ZrHf<sub>3</sub>C<sub>2</sub>S<sub>2</sub> (P3m1, trigonal)
functional: MACE-MPA-0 (machine-learned potential)
lowest zone-center optical phonon frequency (negative if imaginary): 63.42 1/cm

Co<sub>8</sub>N (Fm-3m, cubic), +4.5% shear deformation between [001] and [110]
functional: SevenNet-0 (machine-learned potential)
energy relative to the unstrained structure: 5.167 meV/atom
shear stress σ<sub>s</sub>: 3.539 GPa

AgLa<sub>2</sub>NaTe<sub>4</sub> (P2/m, monoclinic)
functional: HSE06
computed E<sub>g</sub> (direct): 1.957 eV

AlZn<sub>2</sub>NaS<sub>4</sub> (I-42m, tetragonal)
functional: TM
computed E<sub>g</sub> (direct): 2.610 eV

Ga<sub>2</sub>AlMn<sub>6</sub>Si<sub>3</sub> (Immm, orthorhombic)
functional: PBEsol
bulk modulus: 176 GPa

AgPdNi<sub>3</sub> (C2/c, monoclinic)
functional: r2SCAN
lowest zone-center optical phonon frequency (negative if imaginary): 69.48 1/cm

LaNi4Si (Cmmm)
functional: HSE12s+SOC
mean density of states in a window of roughly ±0.2 eV centred on E<sub>F</sub>: 0.432 states/eV per atom

CoZn<sub>3</sub>N (P4/mmm, tetragonal), +2% strain applied along the [001] axis
functional: r2SCAN
average lateral strain: -0.657 %

YK<sub>2</sub>O<sub>6</sub>Br (Fm-3m, cubic)
functional: PBEsol
heat of formation: -1.38 eV per atom

InB4N3As2 (R3m)
functional: PBEsol
remark: without LO-TO splitting
maximum zone-center phonon frequency (no LO-TO splitting): 1088 1/cm

Ru2Ge (P-62m)
functional: optB88-vdW
mean density of states in a window of roughly ±0.2 eV centred on E<sub>F</sub>: 0.884 states/eV per atom

MgZnO<sub>2</sub> (Pmmn, orthorhombic)
functional: rigid-ion Morse (force field)
mean atomic volume: 9.3 A^3/atom

MgCaGe (F-43m, cubic)
functional: r2SCAN
hole effective mass (harmonic mean over directions): 0.994 m0

MgCd2Zn3S6 (P3m1)
functional: r2SCAN
heat of formation: -1.02 eV per atom

SnPb<sub>4</sub>S<sub>5</sub> (R-3m, rhombohedral)
functional: HSE06
computed E<sub>g</sub> (direct): 0.589 eV

Au<sub>5</sub>Nb (Cmmm, orthorhombic)
functional: MACE-MPA-0 (machine-learned potential)
remark: doubtful: it relaxed to a cell whose proportions differ from the given one's by over 8%
mean atomic volume: 18.1 A^3/atom

RuRh2Ag (P4/mmm)
functional: PBEsol+DMFT
largest long-lived d-shell local moment in the paramagnetic state: 0.182 μ_B
largest equal-time local magnetic moment of any d shell: 1.625 μ_B
quasi-particle mass in units of the bare band mass: 1.220

Rh2CdSn3 (Fmmm)
functional: PET-MAD-S 1.6 (machine-learned potential)
lowest zone-center optical phonon frequency (negative if imaginary): -65.88 1/cm

CdSnAs2 (P-4m2), +2.4% biaxial strain in the (001) plane, other dimensions held
functional: HSE06
computed band-gap energy: 0.00 eV
lab value: unstrained CdSnAs2 (I-42d): band gap 0.26 eV

ZnIr<sub>2</sub>Zr (P4/mmm, tetragonal)
functional: PBEsol
computed band-gap energy: 0.00 eV

AlGa<sub>3</sub>N<sub>4</sub> (R3m, rhombohedral)
functional: r²SCAN+rVV10
computed E<sub>g</sub> (direct): 2.618 eV
lab value: AlGa3N4 (alloy, P63mc): band gap 3.95 eV (film, 106 nm, 300 K, spectroscopic ellipsometry)

Mg<sub>2</sub>TaTi (P4/mmm, tetragonal), lattice fixed to that of TiTaIn<sub>2</sub>
functional: PBEsol
magnetic moment per atom: 0.22 μB per atom

SrO<sub>2</sub> (Cmcm, orthorhombic)
functional: HSE06
mean atomic volume: 17.5 A^3/atom
lab value: SrO2 (I4/mmm): volume 13.76 Å³/atom (diffraction)

Zn<sub>2</sub>MgS<sub>2</sub>Se (I-4m2, tetragonal), +0.75% shear deformation between [110] and [001]
functional: PBEsol
lowest zone-center optical phonon frequency (negative if imaginary): 72.01 1/cm
direction-averaged lattice contribution to the thermal conductivity at room temperature: 12.04 W m⁻¹ K⁻¹
lattice thermal conductivity perpendicular to the c axis at room temperature: 13.38 W m⁻¹ K⁻¹
orientation-averaged phonon thermal conductivity at room temperature for isotopically pure material: 12.42 W m⁻¹ K⁻¹

HgSiF<sub>6</sub> (R-3, rhombohedral)
functional: HSE06
heat of formation: -2.65 eV per atom

Sc2MnFeAu8 (I4/mmm)
functional: r2SCAN
magnetic moment per atom: 0.64 μB per atom

Si<sub>5</sub>GeSn<sub>4</sub> (I-4m2, tetragonal)
functional: PBEsol
bulk modulus: 64 GPa

Rb<sub>3</sub>ClBr<sub>2</sub> (P-3m1, trigonal)
functional: HSE06
calculated density: 3.086 g cm⁻³
⟨d<sub>NN</sub>⟩: 3.418 Å
cell parameter a: 4.854 Å
c lattice constant: 11.91 Å
⟨d⟩ from the Rb site to its 6 NNs: 3.435 Å

YRb<sub>3</sub>Br<sub>6</sub> (R-3, rhombohedral), lattice fixed to that of Rb<sub>3</sub>ScBr<sub>6</sub>
functional: r2SCAN
lowest zone-center optical phonon frequency (negative if imaginary): 31.04 1/cm
average high-frequency dielectric constant: 2.683
direction-averaged n(0): 1.638
refractive index difference n<sub>e</sub> − n<sub>o</sub>: 0.006

HfSrO<sub>3</sub> (R3c, rhombohedral), lattice fixed to that of CaHfO<sub>3</sub>
functional: r2SCAN
remark: without LO-TO splitting
maximum zone-center phonon frequency (no LO-TO splitting): 887 1/cm

Au<sub>5</sub>Sc (P-62m, hexagonal)
functional: PBEsol
remark: doubtful: the average over energy may be far from the value at the Fermi level itself, and can even change the other way
mean density of states in a window of roughly ±0.2 eV centred on E<sub>F</sub>: 0.499 states/eV per atom

ZnHg<sub>3</sub>S<sub>2</sub>Te<sub>2</sub> (Pmm2, orthorhombic), under biaxial strain of -2.4% in the (001) plane
functional: PET-OMat-S+D3(BJ) (machine-learned potential)
energy relative to the unstrained structure: 4.389 meV/atom
mean in-plane stress (negative in compression): -1.026 GPa